Calculated properties

formula, space group, system, functional, remark, result, expt.
HfNb₅N₆, "R32, no. 155", -, LDA, -, formation energy -1.66 eV/atom, -
ScNiO3, P4mm, on the lattice of ScFeO3, GGA-PBEsol, -, mean distance to the nearest neighbour 1.942 Å; mean distance from the Ni site to its 5 nearest neighbours 1.888 Å, -
Ti3W9Al4, C2, -, GGA-PBE, -, shortest distance from Ti to its first shell of neighbours 2.463 Å; longest distance from Ti to its first shell of neighbours 3.149 Å, -
IrPdNi₂Si₂Ge₂, "Pm, no. 6", -1.5% (001) biaxial strain, LDA, -, calculated band gap 0.00 eV, -
ordered W₀.₅Mo₀.₅S₀.₅Se₁.₅, "P3m1, no. 156", -, LDA, -, calculated smallest direct gap 1.412 eV, -
B2 NiAl, Pm-3m, -1.5% biaxial strain in the (111) plane, EAM (force field), -, volume 11.1 Å³/atom, unstrained NiAl (Pm-3m): volume 11.96 Å³/atom (diffraction)
phenacite-type Ge₃N₄, -, -, GGA-PBEsol, without LO-TO splitting, highest zone-center phonon frequency 890 cm-1, "Ge3N4 (Fd-3m): highest zone-centre phonon 856 cm⁻¹ (powder, Raman spectroscopy)"
ordered NaLiS₀.₅Se₀.₅, "R3m, no. 160", -, LDA, doubtful, hole mass (harmonic mean over directions) 0.760 m_e, -
GeSb2Te4, -, "sheet, +2% uniaxial strain along a shortest lattice vector", rSCAN, doubtful, electron affinity 4.41 eV, -
NaLiNbSe₂, "P3m1, no. 156", -, LDA (VWN), -, density of states within about 0.2 eV of the Fermi level 0.404 states/eV per atom, -
3R-MoS₂, -, -, LDA, without LO-TO splitting, highest zone-center phonon frequency 470 cm-1, "MoS2 (P63/mmc): highest zone-centre phonon 470 cm⁻¹ (300 K, infrared reflectivity)"
FeSb, "Cmcm, no. 63", -, LAK, -, calculated band gap 0.00 eV, -
SnGeS3Se, P1, +1.5% biaxial strain in the (001) plane, r²SCAN, -, lattice constant a 5.923 Å; lattice constant b 6.033 Å; lattice constant c 6.249 Å; density 3.637 g/cm³; mean distance to the nearest neighbour 2.280 Å; shortest distance from Se to its first shell of neighbours 2.356 Å, -
YSc₂Ga₃N₆, "C2/m, no. 12", -, GGA-PBE, doubtful: it includes the strain energy of another functional's geometry, formation energy -0.78 eV/atom, -
CuGeSe₂, "P4mm, no. 99", -, optB86b-vdW, -, density of states within about 0.2 eV of the Fermi level 0.347 states/eV per atom; mean Fermi velocity 6.182 10⁵ m/s, -
ordered InTe₀.₂₅Se₀.₂₅S₀.₅, "P3m1, no. 156", +3% (0001) biaxial strain, MACE-MPA-0+D3(BJ) (machine-learned potential), -, volume 31.1 Å³/atom, -
YGaN₂, "I4₁/amd, no. 141", -, LDA, -, calculated band gap 1.55 eV, -
BAl₂N₃, "P3m1, no. 156", at 6 GPa, GGA-PBEsol, -, change in volume -2.461 %, -
Mg6ZnS7, R-3m, -1% uniaxial strain along [0001], GGA-PBEsol, -, lattice constant a 3.655 Å; lattice constant c 61.84 Å; density 3.032 g/cm³; mean distance to the nearest neighbour 2.568 Å; shortest distance from Zn to its first shell of neighbours 2.531 Å; longest distance from Zn to its first shell of neighbours 2.531 Å, -
GeSb2Se4, R-3m, +0.75% biaxial strain in the (0001) plane, r²SCAN, doubtful, density of states within about 0.2 eV of the Fermi level 0.323 states/eV per atom, -
Pr2Ni2Cd, P4/mbm, -, GGA-PBE, -, volume 22.1 Å³/atom, volume 21.60 Å³/atom (diffraction)
Dy₄Zr₅Ni₂As₄, "P4/mbm, no. 127", -, GGA-PBE, -, formation energy -0.81 eV/atom, -
In₂GaAl₃N₆, "P3m1, no. 156", at 5 GPa, GGA-PBE, -, calculated band gap 1.11 eV, -
LiFePO₄, "I4̄, no. 82", alternating spin-up and spin-down (110) planes, GGA-PBEsol, -, density 3.142 g/cm³; mean distance to the nearest neighbour 1.675 Å, LiFePO4 (Pnma): density 3.5 g/cm³
CdCl₂, "R3̄m, no. 166", +2% (0001) biaxial strain, RPBE+D3, -, calculated smallest direct gap 3.484 eV, "unstrained CdCl2 (R-3m): band gap 6.4 eV (single crystal, near-normal-incidence reflectance)"
BiPb₂TaO₆, "Pmm2, no. 25", -, GGA-PBEsol, -, calculated band gap 1.36 eV, -
K₅AuAs₂, "P6₃/mmc, no. 194", +0.8% (101̄0) biaxial strain, CHGNet 0.3.0 (machine-learned potential), -, volume 35.4 Å³/atom, unstrained K5AuAs2 (P63/mmc): volume 34.15 Å³/atom (diffraction)
SrCrB₃O₇, "Cmme, no. 67", -, r²SCAN, -, net magnetic moment 0.25 μB/atom, -
CoPdPt, P3m1, -, GGA-PBE, -, volume 14.2 Å³/atom, -
Ir₇Pt, "Cmmm, no. 65", -1.2% (010) biaxial strain, r²SCAN, -, "density of states within about 0.2 eV of the Fermi level 0.929 states/eV per atom; energy relative to the unstrained cell 8.251 meV/atom; mean in-plane stress, positive in tension -7.864 GPa", -
LiNbBr₃, "P6₃/mmc, no. 194", -, GGA-PBE, -, volume 34.0 Å³/atom, -
SrFe₂Ge₂, "Pmmn, no. 59", -, GGA-PBE, -, largest spin moment on one atom 2.190 μB, -